Calculated properties

Task: estimate the transition-state theory on rev-vdW-DF2//r2SCAN+rVV10 result for RuO4 adsorbed on a full inhibitor layer of acetic acid (bound by AcOH + NH2* → C2H3O2* + NH3; 4.3 per nm²), less one molecule per cell, on non-crystalline Si3N4 with 4.3 surface NH2 and 4.3 surface NH per square nanometer (1.16 nm² periodic slab, gas held at 10 Pa) (remark: not checked against measurements; one patch of a glass that a learned potential made; the slab has a lower form; with estimated vibrations).
Answer: log10 θ_mol,eq (fractional, non-reactive) at 250 °C -6.8

Q: What does transition-state theory on rev-vdW-DF2//r2SCAN+rVV10 give for the reaction [C2H3O2]* + Mo(MeCp)(CO)2(NO) → [C2H3O2]Mo(MeCp)(CO)(NO)* + CO (Mo(MeCp)(CO)2(NO) = dicarbonyl(methylcyclopentadienyl)(nitrosyl)molybdenum) at a full inhibitor layer of acetic acid (bound by AcOH → C2H3O2* + ½ H2; 7.4 per nm²) on bare W(110) slab (1.48 nm² periodic slab, gas held at 10 Pa) (remark: not checked against measurements; an unconfirmed saddle; with estimated vibrations)?
A: The log10(r_net / s⁻¹) per site at 150 °C, competing reactions neglected is -21.5, the log10(r_net / s⁻¹) per site at 250 °C, competing reactions neglected is -18.4 and the log10(r_net / s⁻¹) per site at 350 °C, competing reactions neglected is -16.3.

Task: estimate the ωB97M-V//ωB97X-D3(BJ) result for gaseous Zr(OtBu)4 (name: tetrakis(tert-butoxo)zirconium).
Answer: change in cation energy upon geometry optimization from the neutral structure -0.77 eV

Q: What does a collision-limit estimate on ωB97M(2)//PBE0-D3(BJ) give for the gas-phase reaction Sn(hmds)2 → Sn(hmds) + hmds (hmds: bis(trimethylsilyl)amido) (remark: not checked against measurements)?
A: The upper bound on log10(k∞/s⁻¹) at 200 °C is -14.4, the upper bound on log10(k∞/s⁻¹) at 300 °C is -7.9 and the upper bound on log10(k∞/s⁻¹) at 400 °C is -3.4.

Task: estimate the r2SCAN ΔSCF result for InGaZnO4 in the amorphous phase (undefected) (remark: such values missed their lab check; a learned potential made the glass).
Answer: change in the mean binding-energy difference O 1s less Ga 2p (relative to crystalline β-Ga2O3, mean over 8 quenched samples) -0.25 eV, change in the mean binding-energy difference O 1s less Ga 2p (relative to crystalline β-Ga2O3, lowest of 8 quenched samples) -0.45 eV, change in the mean binding-energy difference O 1s less Ga 2p (relative to crystalline β-Ga2O3, highest of 8 quenched samples) -0.17 eV, 1σ spread of the change in the mean binding energy difference (O 1s − Ga 2p) across 8 quenched samples 0.09 eV, change in the mean binding-energy difference O 1s less In 3d (relative to crystalline In2O3, mean over 8 quenched samples) 0.14 eV and change in the mean binding-energy difference O 1s less In 3d (relative to crystalline In2O3, lowest of 8 quenched samples) 0.00 eV

Task: estimate the scalar-relativistic CCSD(T) result for an isolated neutral O–Ni atom pair (head-on impact, CM-frame energies, lowest electronic state obtained) (remark: not checked against measurements).
Answer: r_min at 1 eV 1.257 Å, r_min at 3 eV 1.211 Å, r_min at 10 eV 1.105 Å, r_min at 30 eV 0.950 Å, r_min at 100 eV 0.735 Å and r_min at 300 eV 0.552 Å

Q: What does r2SCAN on HSE06 geometries give for N on O's site in HfSiO4 in I41/amd (charge +2, spin 1/2, about C1 symmetry, nucleus: Hf with 7 O at 2.01 to 2.46 Å and 1 N at 2.19 Å, 2.19 Å from the atom with the most spin) (remark: a lower, rearranged state exists; the isotropic part lacks core polarization)?
A: The A_iso(¹⁷⁷Hf) is -13.9 MHz and the dipolar ¹⁷⁷Hf hyperfine coupling constant T (A∥ = a_iso + 2T) is -0.57 MHz.

Task: estimate the RPBE ΔSCF on r2SCAN+rVV10 geometries result for an F atom (bonded to Al of the surface) of reacted SF4 (split into S (on Al and Ni), 2 × F (on Al and Ni) and 2 × F (on Al)) on bare (110) face of NiAl (surface coverage 1.08 nm⁻²) (remark: not checked against measurements; other products may be lower).
Answer: F 1s BE shift (adsorbate-free surface's work function added, ref. average of the inequivalent S-bonded F atoms in SF4 gas) -5.06 eV

Q: What does B2GP-PLYP-D3(BJ)//ωB97X-D3(BJ) give for the gas-phase ion-pair formation e⁻ + HOCO → CO⁺ + OH⁻ + e⁻ (parent molecule: hydroxyformyl radical) (remark: not checked against measurements)?
A: The thermochemical reaction threshold ΔE(0 K) is 13.35 eV.

Q: What does RPBE on r2SCAN+rVV10 geometries give for a single Rh adatom on suspended graphene containing a divacancy with its 4 edge atoms alternately replaced by N and O (remark: not checked against measurements; leaving the opening costs more)?
A: The E_b for penetration through the sheet, from the most stable site is 1.32 eV.

Q: What does PBEsol on rescaled r2SCAN geometries give for an isolated 1.78 nm thick (11-20) slab of molybdenum phosphide in P-6m2, No. 187 (11-monolayer film, J ∥ [0001], 300 K) (remark: not checked against measurements; functionals differ widely on its moments)?
A: The ballistic Landauer conductance per unit width at μ − E_F = -0.2 eV is 11.5 G₀/nm, the ballistic Landauer conductance per unit width at μ − E_F = -0.1 eV is 11.1 G₀/nm, the ballistic Landauer conductance per unit width at μ − E_F = +0.1 eV is 13.7 G₀/nm and the ballistic Landauer conductance per unit width at μ − E_F = +0.2 eV is 13.7 G₀/nm.

Q: What does LAK on r2SCAN geometries give for an O atom (bonded to 2 In and 1 Ga; 4.00 Å from the defect) at interstitial H (charge -1; as H on metal; nearest metals Zn at 1.8 Å, In at 1.9 Å, Zn at 3.0 Å, Zn at 3.1 Å and In at 3.2 Å) in amorphous indium gallium zinc oxide with an atomic ratio of In:Ga:Zn = 4:2:3 (remark: such values missed their lab check; a learned potential made the glass; usually not the lowest form at this charge)?
A: The nuclear quadrupole coupling constant C_Q of ¹⁷O is 3.42 MHz.

Q: What does HISS give for an N vacancy near the interface of SiO2 on Si3N4 (6.2 Å into the amorphous Si3N4 from interface 2, at a site bonded to 3 Si, Fermi level at the VBM of amorphous Si3N4, against N2 molecules) (remark: one site in one model; not converged with the cell's size; not checked against measurements)?
A: The ΔH_f (q = -4) is 20.61 eV.

Q: What does harmonic transition-state theory on r2SCAN+rVV10//rev-vdW-DF2 give for the dissociation step *SiCl2SiCl3 → *SiCl3 + *SiCl2 on the (110) facet of CoSi2 terminated by both Co and Si (remark: the same calculation in rev-vdW-DF2 missed its lab check on barriers)?
A: The log10 k_f(200 °C) in s⁻¹ is 6.9, the log10 k_f(300 °C) in s⁻¹ is 8.0, the log10 k_f(400 °C) in s⁻¹ is 8.7 and the lg(k_rev/s⁻¹) at 300 °C, site-normalised, unit coverages is 2.9.

Q: What does r2SCAN+rVV10 on r2SCAN geometries give for an extra Ga atom in amorphous silicon oxycarbide with 9% C and no H (mean over cells' lowest sites) (remark: not checked against measurements; the glass is a bond-switching model)?
A: The (+/0) donor level above the valence band is 3.19 eV.

Task: estimate the ωB97M-V//ωB97X-D3(BJ) result for the gas-phase dissociation InH(NEt2)⁻ → InH⁻ + NEt2 (remark: not checked against measurements).
Answer: fragmentation energy at 0 K 2.44 eV

Q: What does r2SCAN+rVV10 give for the reaction OH* + triazole → C2H2N3* + H2O (triazole = 1,2,4-triazole) on amorphous SiO2 with a methylated surface, used as a model of SiOCH, having 2.8 Si-CH3 and 1.4 OH per square nanometer (1.45 nm² supercell) (remark: this method missed its lab check on barriers; one patch of a glass that a learned potential made; the slab may have a lower form)?
A: The activation barrier from the adsorbed state is 1.41 eV and the TS energy relative to separated reactants is 0.42 eV.

Q: What does r2SCAN+rVV10 give for CF3COOH adsorbed on hydroxylated m-ZrO2(-111), 4.5 bridging OH nm⁻² (0.75 intact molecules per nm²) (remark: at best metastable, as a reacted form is lower in r2SCAN+rVV10; a bond of the surface opens)?
A: The net Bader charge of the adsorbate is -0.23 e and the adsorbate-induced shift of the vacuum level is 0.42 eV.

Task: estimate the r2SCAN+rVV10 on rescaled PBEsol geometries result for rhodium metal(100) surface in Fm-3m, No. 225 (non-reconstructed) (remark: not checked against measurements).
Answer: work function φ 5.19 eV
When it is measured, the work function is 5.3 eV (single crystal, (100) face, recommended value from a review of measurements).

Task: estimate the ωB97X-D3(BJ) result for gaseous MgHCl⁺ (doublet, cation of: chlorohydridomagnesium).
Answer: ZPE 0.091 eV

Task: estimate the CCSD(T)//ωB97X-D3(BJ) result for the gas-phase dissociation AlCl(OMe) → AlCl + OCH3 (remark: not checked against measurements).
Answer: BDE(0 K) 2.85 eV

Task: estimate the RPBE on rescaled r2SCAN geometries result for a free-standing 0.77 nm thick (100) film of NiSi in Pnma (12 atomic layers, both faces Si-terminated and cut 0.87 Å above the next Ni layer, with 5.4 N atoms/nm² adsorbed in an ordered layer on the top face, 300 K, current along [010]) (remark: not checked against measurements; partly reconstructed from the ideal cut).
Answer: ballistic Landauer conductance per unit width at μ − E_F = -0.2 eV 5.68 G₀/nm, ballistic Landauer conductance per unit width at μ − E_F = -0.1 eV 5.15 G₀/nm, ballistic Landauer conductance per unit width at μ − E_F = +0.1 eV 7.08 G₀/nm and ballistic Landauer conductance per unit width at μ − E_F = +0.2 eV 6.79 G₀/nm

Q: What does RPBE give for interstitial F at the metastable form of the Σ5 (310)[001] symmetric tilt grain boundary in θ-CuAl2 (0.91 nm² per solute atom) (remark: not checked against measurements)?
A: The ΔW_sep per solute atom (Rice-Wang), solute at the most stable site of either fracture surface, negative for embrittlement is -0.91 eV.

Q: What does r²SCAN give for interstitial H near the interface of pseudomorphic Si on Si0.75Ge0.25(001) (Si0.75Ge0.25 side of interface 1, 8.2 Å in, coordinated by 2 Si when charged +1 and by 1 Si when charged -1) (remark: one site in one model; shallow levels aren't counted)?
A: The thermodynamically stable charge state for E_F at the Si0.75Ge0.25 valence band maximum is 1 e and the favored charge state under n-type-limit conditions, E_F = E_C of Si0.75Ge0.25 is -1 e.